| Formula | Symmetry | System | measured | Functional | Remark | Result |
|---|---|---|---|---|---|---|
| Ta$_2$VN$_3$ | P$\bar{6}$, No. 174 | - | - | PBE | doubtful | density of states N(E) averaged over approximately E$_F$ ± 0.2 eV 0.183 states/eV per atom |
| KFe2PBr | I4mm | at 2 GPa | - | LAK | - | density of states N(E) averaged over approximately E$_F$ ± 0.2 eV 0.324 states/eV per atom; spin polarization near the Fermi level -26.57 %; largest local spin magnetic moment μ$_{spin}$ 3.073 Bohr magnetons |
| Cs2O | R-3m | +4.5% shear strain between [0001] and [1-100] | - | revPBE+D3(BJ) | doubtful | m$_h$* (harmonic average over directions) 2.605 m_e |
| EuGa$_4$ | I4/mmm, No. 139 | under biaxial strain of +4.5% in the (001) plane | - | PBE | - | calculated bandgap energy 0.00 eV |
| LiBSiSe$_4$ | I$\bar{4}$, No. 82 | - | - | PBE0@PBE | - | calculated min. direct gap 4.118 eV |
| WHfS$_2$Te$_2$ | P3m1, No. 156 | - | - | rVV10 | - | V/N 24.2 A^3/atom |
| AlB3N4 | Imm2 | at 2 GPa | - | MACE-MPA-0+D3(BJ) (machine-learned potential) | - | V/N 9.1 A^3/atom |
| HfZrFe2Al2 | P-62m | - | - | PBE | doubtful: it includes the strain energy of another functional's geometry | E$_{form}$ -0.39 eV atom⁻¹ |
| beta′-CuZn | - | - | volume 12.77 Å³/atom (diffraction) | r2SCAN | - | V/N 12.6 A^3/atom |
| WMoTe4 | - | sheet | - | PBE | - | E$_{form}$ -0.17 eV atom⁻¹ |
| ordered Sn$_{0.5}$Ge$_{0.5}$O$_2$ | Cmmm, No. 65 | under uniaxial strain of -1.5% in the [010] direction | - | PBE | - | lattice parameter a 6.512 Å; cell parameter along the b axis 6.545 Å; c-axis lattice parameter 3.102 Å; crystal density 6.414 g cm⁻³; mean nearest-neighbour (NN) spacing 1.947 Å; shortest O nearest-neighbour distance 1.902 Å |
| LaRh2B2C | I4/mmm | - | - | PBE | - | density of states N(E) averaged over approximately E$_F$ ± 0.2 eV 0.379 states/eV per atom; orientationally averaged unscreened plasma frequency 4.327 eV; free-carrier plasma energy in the ab plane 4.652 eV; Drude ħω_p (c-axis component) 3.587 eV; orientationally averaged ρλ figure of merit 14.25 10⁻¹⁶ Ω m²; ρλ figure of merit for basal-plane transport 12.53 10⁻¹⁶ Ω m² |
| HfPtSi$_2$ | Pmn2$_1$, No. 31 | - | - | PET-MAD-S 1.6 (machine-learned potential) | - | E$_{form}$ -0.64 eV atom⁻¹ |
| Mg$_2$ZnO$_3$ | P$\bar{3}$m1, No. 164 | under uniaxial strain of -1% in the [0001] direction | - | LDA | - | frequency of the lowest Γ-point optical mode (negative values denote imaginary frequencies) 161.2 cm-1 |
| HfSi$_4$C$_5$ | R3m, No. 160 | - | - | PBEsol | - | crystal density 5.141 g cm⁻³; mean nearest-neighbour (NN) spacing 1.912 Å; lattice parameter a 3.153 Å; c-axis lattice parameter 39.49 Å; mean Hf-site bond distance (CN = 4) 2.100 Å |
| MoWS4 | P21/c | at 5 GPa | - | PBE | doubtful | magnetic moment per atom 0.21 μ_B/atom |